Calculated properties

We ran DFT (PBEsol) on LiW2O4 [Fd-3m] (3 GPa) and found that its unit cell dimension a is 8.258 Å, its density is 10.35 g/cm^3 and its mean nearest-neighbour distance is 1.855 Å.

When CoCuAl2 [P4/mmm] (at 8 GPa) is calculated with DFT (PBE), the unit cell dimension a is 2.850 Å, the unit-cell parameter c is 5.851 Å, the density is 6.166 g/cm^3, the mean nearest-neighbour distance is 2.466 Å, the shortest Co–neighbor distance in the first coordination shell is 2.441 Å and the longest Co bond length in the first coordination shell is 2.441 Å.

We ran DFT (PBE) on GaAl2N3 [P3m1] and found that its unit cell dimension a is 3.158 Å, its unit-cell parameter c is 15.31 Å, its density is 4.162 g/cm^3 and its mean nearest-neighbour distance is 1.917 Å.

We ran PBE+D3(BJ) on AlBN2 [P-6m2] and found that its unit cell dimension a is 2.876 Å, its density is 2.255 g/cm^3 and its mean nearest-neighbour distance is 1.660 Å.

When C40 vanadium disilicide is calculated with DFT (PBEsol), the unit cell dimension a is 4.535 Å, the unit-cell parameter c is 6.340 Å, the density is 4.726 g/cm^3, the mean nearest-neighbour distance is 2.479 Å and the minimum nearest-neighbour distance for V is 2.493 Å. Experimentally, VSi2 (P6422) has a = 4.56, c = 6.36 Å (C40) and a density of 4.63 g/cm³ (C40).

When a sheet of GeBiSbTe4 is calculated with DFT (PBE), the unit cell dimension a is 4.308 Å, the mean nearest-neighbour distance is 3.010 Å, the thickness d from the bottommost to the topmost atom is 11.25 Å, the shortest Bi–neighbor distance in the first coordination shell is 3.060 Å and the longest Bi bond length in the first coordination shell is 3.273 Å.

We ran DFT (PBEsol) on ordered Ta0.5Nb0.5N [Imm2] (-2% (100) biaxial strain) and found that its unit cell dimension a is 2.968 Å, its b is 5.616 Å, its unit-cell parameter c is 4.973 Å, its density is 12.10 g/cm^3, its mean nearest-neighbour distance is 2.180 Å and its shortest N–neighbor distance in the first coordination shell is 2.180 Å.

We ran DFT (PBEsol) on CrFeCoZn [F-43m] and found that its unit cell dimension a is 5.771 Å, its density is 8.022 g/cm^3 and its mean nearest-neighbour distance is 2.499 Å.

When In2GaAlO6 [Cm] is calculated with DFT (PBEsol), the unit cell dimension a is 12.93 Å, the b is 3.202 Å, the unit-cell parameter c is 5.971 Å, the density is 5.789 g/cm^3, the mean nearest-neighbour distance is 1.873 Å and the ∠(a, c) of the conventional cell is 101.4 °.

When TaMoN2 [P-6m2] is calculated with DFT (PBE), the unit cell dimension a is 2.915 Å, the unit-cell parameter c is 11.38 Å, the density is 12.09 g/cm^3 and the mean nearest-neighbour distance is 2.197 Å.

We ran DFT (PBEsol) on Cr3B4 [Immm] (+3% (100) biaxial strain) and found that its unit cell dimension a is 2.832 Å, its b is 3.011 Å, its unit-cell parameter c is 13.33 Å, its density is 5.822 g/cm^3, its mean nearest-neighbour distance is 1.949 Å and its shortest B–neighbor distance in the first coordination shell is 1.767 Å. In experiments on Cr3B4 (Immm), a = 2.949, b = 2.992 Å (powder, X-ray diffraction, on the paper's own axes). In experiments on unstrained Cr3B4 (orthorhombic, Immm), the density is 5.76 g/cm³.

We ran PBE+D3(BJ) on ordered AlSe0.75S0.25 [P3m1] (-0.5% (0001) biaxial strain) and found that its unit cell dimension a is 3.667 Å, its unit-cell parameter c is 16.15 Å, its density is 3.328 g/cm^3, its mean nearest-neighbour distance is 2.414 Å, its shortest Se–neighbor distance in the first coordination shell is 2.436 Å and its longest Se bond length in the first coordination shell is 2.437 Å.